First-principles data

Zn<sub>3</sub>WN<sub>4</sub> (No. 121), P<sub>N</sub>, 1 in 16
functional: DD-RSH-CAM
computed largest eigenvalue gap in the neighborhood of the Fermi level: 2.607 eV
computed energy gap between occupied and unoccupied states: 2.607 eV
experiment: undoped Zn3WN4 (Pmn21): band gap 4.0 eV (powder, diffuse reflectance)

PtS (No. 84), Sn<sub>S</sub>, 1 in 16
functional: M11
computed largest eigenvalue gap in the neighborhood of the Fermi level: 5.333 eV
computed energy gap between occupied and unoccupied states: 5.333 eV
experiment: undoped PtS (P42/mmc): band gap 1.4 eV (powder, diffuse reflectance)

Li<sub>2</sub>MnTeO<sub>6</sub> (No. 5), Te<sub>Li</sub><sup>×</sup> (6-fold site), 30-atom cell
functional: r²SCAN
computed largest eigenvalue gap in the neighborhood of the Fermi level: 1.069 eV
computed energy gap between occupied and unoccupied states: 0.171 eV

Mg2CuGaS4 (I-42m), As substituting for S, 1 in 16
functional: HSE06
remark: doubtful: the cell isn't fully relaxed
computed largest eigenvalue gap in the neighborhood of the Fermi level: 1.306 eV
computed energy gap between occupied and unoccupied states: 0.606 eV
total spin moment per cell: 1 μB
maximum site-projected spin moment: 0.262 μB

Sb2Se2Te (R-3m), S substituting for Te, 1 in 7
functional: SCAN+rVV10
computed largest eigenvalue gap in the neighborhood of the Fermi level: 0.377 eV
computed energy gap between occupied and unoccupied states: 0.377 eV

YScO<sub>3</sub> (No. 74)
functional: GW (G₀W₀@r2SCAN)
computed largest eigenvalue gap in the neighborhood of the Fermi level: 5.583 eV
computed energy gap between occupied and unoccupied states: 5.583 eV
experiment: YScO3 (amorphous): band gap 6.0 eV (film)

Be3CdZn3S7 (R3m), neutral S vacancy (site 6 of 7), 42-atom cell
functional: B1WC
computed largest eigenvalue gap in the neighborhood of the Fermi level: 3.034 eV
computed energy gap between occupied and unoccupied states: 3.034 eV

NaAlPO4F (C2/c), Ge substituting for P, 1 in 4
functional: MS1
computed largest eigenvalue gap in the neighborhood of the Fermi level: 5.102 eV
computed energy gap between occupied and unoccupied states: 0.723 eV

In<sub>7</sub>Te<sub>10</sub> (No. 155)
functional: HSE06
computed largest eigenvalue gap in the neighborhood of the Fermi level: 1.728 eV
computed energy gap between occupied and unoccupied states: 1.728 eV

Ba<sub>2</sub>OsInO<sub>6</sub> (No. 225)
functional: rev-vdW-DF2
remark: not the ground state
computed largest eigenvalue gap in the neighborhood of the Fermi level: 0.232 eV
computed energy gap between occupied and unoccupied states: 0.232 eV

In<sub>2</sub>Al<sub>2</sub>PAs<sub>3</sub> (No. 115), Ge<sub>P</sub>, 1 in 4
functional: HSE06
computed largest eigenvalue gap in the neighborhood of the Fermi level: 1.054 eV
computed energy gap between occupied and unoccupied states: 0.000 eV
maximum site-projected spin moment: 0.214 μB

SnAl<sub>2</sub>O<sub>4</sub> (No. 40), Cu<sub>i</sub><sup>×</sup>, 42-atom cell
functional: PBEsol
computed largest eigenvalue gap in the neighborhood of the Fermi level: 1.679 eV
computed energy gap between occupied and unoccupied states: 0.107 eV

CsGaS<sub>3</sub> (No. 14), V<sub>Ga</sub><sup>×</sup>, 40-atom cell
functional: HSE06
computed largest eigenvalue gap in the neighborhood of the Fermi level: 2.052 eV
computed energy gap between occupied and unoccupied states: 1.009 eV
total spin moment per cell: 1 μB
maximum site-projected spin moment: 0.517 μB
experiment: undoped CsGaS3 (P21/c): band gap 2.78 eV (powder, optical absorption edge)

CsNa2CuS2 (I4mm)
functional: r²SCAN
computed largest eigenvalue gap in the neighborhood of the Fermi level: 2.527 eV
computed energy gap between occupied and unoccupied states: 2.527 eV

Ba<sub>6</sub>HfO<sub>8</sub> (No. 225), Sr<sub>Ba</sub>, 1 in 12
functional: DD-RSH-CAM
computed largest eigenvalue gap in the neighborhood of the Fermi level: 5.065 eV
computed energy gap between occupied and unoccupied states: 5.065 eV

LaInOSe2 (Aem2)
functional: HSE06
computed largest eigenvalue gap in the neighborhood of the Fermi level: 1.969 eV
computed energy gap between occupied and unoccupied states: 1.969 eV

Mg<sub>4</sub>Pb<sub>4</sub>S<sub>7</sub>Se (No. 12), V<sub>Mg</sub><sup>×</sup> (next to 5 S and 1 Se), 32-atom cell
functional: HSE06
computed largest eigenvalue gap in the neighborhood of the Fermi level: 1.005 eV
computed energy gap between occupied and unoccupied states: 0.015 eV

Cd<sub>4</sub>Zn<sub>2</sub>S<sub>3</sub>Te<sub>3</sub> (No. 156)
functional: N12-SX
computed largest eigenvalue gap in the neighborhood of the Fermi level: 1.036 eV
computed energy gap between occupied and unoccupied states: 1.036 eV

ordered GeS<sub>0.125</sub>Se<sub>0.875</sub> (No. 6)
functional: r²SCAN
computed largest eigenvalue gap in the neighborhood of the Fermi level: 1.095 eV
computed energy gap between occupied and unoccupied states: 1.095 eV

CaInAlS<sub>4</sub> (No. 63), H<sub>i</sub><sup>×</sup>, 28-atom cell
functional: TM
computed largest eigenvalue gap in the neighborhood of the Fermi level: 1.095 eV
computed energy gap between occupied and unoccupied states: 0.000 eV

CuInW2O8 (P2), neutral O vacancy (site 2 of 4), 24-atom cell
functional: HSE06
computed largest eigenvalue gap in the neighborhood of the Fermi level: 1.619 eV
computed energy gap between occupied and unoccupied states: 1.619 eV

ordered Ba<sub>0.2</sub>Sr<sub>0.8</sub>O (No. 12), Se<sub>O</sub> (next to 2 Ba and 4 Sr), 4% Se
functional: HSE06
computed largest eigenvalue gap in the neighborhood of the Fermi level: 4.045 eV
computed energy gap between occupied and unoccupied states: 4.045 eV

SrCu<sub>2</sub>B<sub>2</sub>O<sub>6</sub> (No. 140)
functional: r2SCAN+D3(BJ)-ATM
remark: not the ground state
computed largest eigenvalue gap in the neighborhood of the Fermi level: 1.084 eV
computed energy gap between occupied and unoccupied states: 1.053 eV

chalcopyrite CuAlS<sub>2</sub> (No. 122)
functional: LDA
computed largest eigenvalue gap in the neighborhood of the Fermi level: 1.654 eV
computed energy gap between occupied and unoccupied states: 1.654 eV
experiment: band gap 3.35 eV (chalcopyrite)